- ZrSi2 [Cmcm], at 12 GPa: PET-OMat-S (machine-learned potential) lowest zone-centre optic mode frequency (negative when imaginary) 173.4 cm⁻¹
- RbHS [P21/m], under biaxial strain of +1.5% in the (010) plane: r2SCAN+D3(BJ)-ATM calculated Eg 3.68 eV
- LaBi2O4Br [P4/mmm], uniaxially strained by -1.6% along [100]: r2SCAN+D3(BJ)-ATM lowest zone-centre optic mode frequency (negative when imaginary) 53.81 cm⁻¹, average ε∞ 5.492, n∞ (orientational average) 2.343
- Ga2Al4N5P [P3m1], under biaxial strain of +1.5% in the (11-20) plane: DFT (r2SCAN) out-of-plane strain ε⊥ for the (11-20) orientation -0.876 %
- Mg2Cd4S3Se3 [P3m1], under biaxial strain of +2% in the (0001) plane: DFT (PBEsol) elastic strain energy 5.317 meV/atom, mean in-plane stress (negative in compression) 1.631 GPa
- Be5Se2Te3 [I-4m2], 6 GPa: DFT (PBEsol) lowest zone-centre optic mode frequency (negative when imaginary) 69.03 cm⁻¹, average κL at 300 K 49.47 W m-1 K-1, κph(300 K) perpendicular to the c axis 57.93 W m-1 K-1, orientation-averaged phonon thermal conductivity at 300 K for isotopically pure material 71.37 W m-1 K-1
- Nb5Mo3 [P4/mmm]: MACE-MPA-0 (machine-learned potential) lowest zone-centre optic mode frequency (negative when imaginary) 47.86 cm⁻¹
- 2H-WTe2 [P63/mmc], +2.4% biaxial strain in the (0001) plane, other dimensions held: rMGGAC calculated Eg 0.68 eV; vs observed: WTe2 (1T', 6-layer polytype): band gap = 0.06 eV (quantum spin Hall monolayer on bilayer graphene/6H-SiC, scanning tunneling spectroscopy)
- HfTiB4 [P6/mmm], 1 + 1 superlattice: WC cell volume per atom 9.1 Å³ per atom
- PbO2 [I41/amd]: hybrid DFT (HSE06) calculated Eg (direct) 1.396 eV
- hexagonal Gd2O3, under biaxial strain of -3.6% in the (10-10) plane: DFT (r2SCAN) cell volume per atom 13.8 Å³ per atom; vs observed: unstrained Gd2O3 (Ia-3): volume = 15.70 Å³/atom (diffraction)
- V3CrRu4 [Im-3m]: DFT (PBEsol) cell volume per atom 13.1 Å³ per atom
- Ta2TiSi2C5 [P3m1]: DFT (PBEsol) density of states within about 0.2 eV of the Fermi energy 0.347 states/eV per atom
- InAuSn [F-43m]: DFT (r2SCAN) cell volume per atom 24.3 Å³ per atom
- Mg2GeSn [I4/mmm]: PET-MAD-S 1.6 (machine-learned potential) lowest zone-centre optic mode frequency (negative when imaginary) 49.40 cm⁻¹
- LiIrSe2 [R-3m], under biaxial strain of -3% in the (11-20) plane: DFT (r2SCAN) (remark: without LO-TO splitting) highest-frequency Γ mode without LO–TO splitting 243 cm⁻¹